We ran PBEsol on WGeSi [I4mm, No. 107] and found that its a is 3.253 angstrom, its lattice constant c is 7.999 angstrom, its crystallographic density D_x is 11.17 g cm⁻³, its nearest-neighbor distance averaged over all atoms is 2.625 angstrom, its smallest first-neighbour distance of tungsten is 2.629 angstrom and its maximum first-shell W–neighbour separation r_max is 2.726 angstrom. When SiSn [Imm2] is calculated with MACE-MPA-0 (machine-learned potential), the volume is 27.3 Å3/atom. We ran r2SCAN on YAgSi [P-62m, No. 189] and found that its c33 is 169.3 GPa, its c44 is 71.30 GPa, its Poisson's ratio (Voigt–Reuss–Hill average) is 0.239, its longitudinal acoustic velocity (polycrystalline average) is 5.280 km s⁻¹, its polycrystalline shear wave velocity is 3.090 km s⁻¹ and its Θ_D (elastic) is 375.9 K. When MoFeSn [P63/mmc, No. 194] (under biaxial strain of -3% in the (0001) plane) is calculated with PBEsol, the perpendicular strain ε_⊥ along the (0001) normal is 2.356 %. When YTaBr2Cl6 [P1] (-0.5% uniaxial strain along [001]) is calculated with PBE+D3(BJ), the a is 6.341 angstrom, the b-axis lattice constant is 6.362 angstrom, the lattice constant c is 7.497 angstrom, the crystallographic density D_x is 3.645 g cm⁻³, the nearest-neighbor distance averaged over all atoms is 2.420 angstrom and the smallest first-neighbour distance of bromine is 2.530 angstrom. When a 2D sheet of InSbSe3 is calculated with SevenNet-l3i5 (machine-learned potential), the lowest optical phonon frequency at Γ (imaginary shown as negative) is 11.94 1/cm. We ran PBEsol on Nb2MnB2 [P4/mbm, No. 127] and found that its volume is 11.0 Å3/atom. When MoSSe [P-6m2, No. 187] is calculated with LDA+SOC, the computed E_g^dir is 0.787 eV. When CaCu2O2 [I41/amd] is calculated with PBE, the volume is 13.5 Å3/atom. When thortveitite-type Lu2Si2O7 (uniaxially strained by +2.4% along [100]) is calculated with PET-OMat-S (machine-learned potential), the total energy per atom referenced to zero strain is 5.038 meV/atom and the σ (uniaxial, tension positive) is 5.332 GPa. We ran PBEsol on NiSe [Cmcm] (on the lattice of VSe) and found that its nearest-neighbor distance averaged over all atoms is 2.478 angstrom and its average Ni-site bond length (6 nearest neighbors) is 2.561 angstrom. When Hf3Ti2Ga3 [P63/mcm] (+1.6% biaxial strain in the (0001) plane) is calculated with PBE, the net magnetic moment μ is 0.00 μB/atom. When GeCO4 [F-43m, No. 216] is calculated with GW (G₀W₀@PBE), the computed E_g^dir is 6.853 eV. We ran PBEsol on Cs2AgSbI6 [P4/mmm, No. 123] (under biaxial strain of +3.6% in the (100) plane) and found that its lattice constant c is 12.51 angstrom, its crystallographic density D_x is 4.707 g cm⁻³, its nearest-neighbor distance averaged over all atoms is 3.153 angstrom, its smallest first-neighbour distance of iodine is 2.899 angstrom, its maximum first-shell I–neighbour separation r_max is 3.238 angstrom and its perpendicular strain ε_⊥ along the (100) normal is -1.717 %. We ran PBE on Li2PtOsO6 [R-3, No. 148] and found that its a is 5.137 angstrom, its lattice constant c is 13.35 angstrom, its crystallographic density D_x is 8.085 g cm⁻³, its nearest-neighbor distance averaged over all atoms is 1.926 angstrom, its smallest first-neighbour distance of osmium is 1.926 angstrom and its maximum first-shell Os–neighbour separation r_max is 1.926 angstrom. When Nb2Zr2TiN5 [R-3m, No. 166] is calculated with WC, the computed energy gap is 0.00 eV. Experimentally, SbAgO3 (Fd-3m) has a volume of 13.44 Å³/atom (298 K, diffraction). When defect pyrochlore SbAgO3 is calculated with MACE-MPA-0 (machine-learned potential), the volume is 14.2 Å3/atom. We ran PET-MAD-S 1.6 (machine-learned potential) on CsCl-type RuSi [Pm-3m, No. 221] (uniaxially strained by -3% along [001]) and found that its lowest optical phonon frequency at Γ (imaginary shown as negative) is 260.3 1/cm. When a 2D sheet of HfSnS4 is calculated with HSE06, the ionization energy is 7.17 eV. We ran optB88-vdW on NbMoSe3Te [P3m1, No. 156] and found that its volume is 23.6 Å3/atom. When Rb2CdHfTe4 [P-6m2] is calculated with PET-OMat-S (machine-learned potential), the B_0 is 15 GPa. When NaAgO [F-43m, No. 216] is calculated with MACE-MPA-0 (machine-learned potential), the ΔE (vs. I4/mmm phase) is 290.6 meV/atom. When ordered Zr0.25Hf0.75O2 [C222, No. 21] (constrained to the ZrTi3O8 lattice) is calculated with PBE, the computed E_g^dir is 4.508 eV. We ran PW91 on AuInAs2 [P4/mmm, No. 123] and found that its near-Fermi-level density of states (DOS, window half-width ≈ 0.2 eV) is 0.465 states/eV per atom and its mean Fermi velocity ⟨v_F⟩ is 8.868 10⁵ m/s.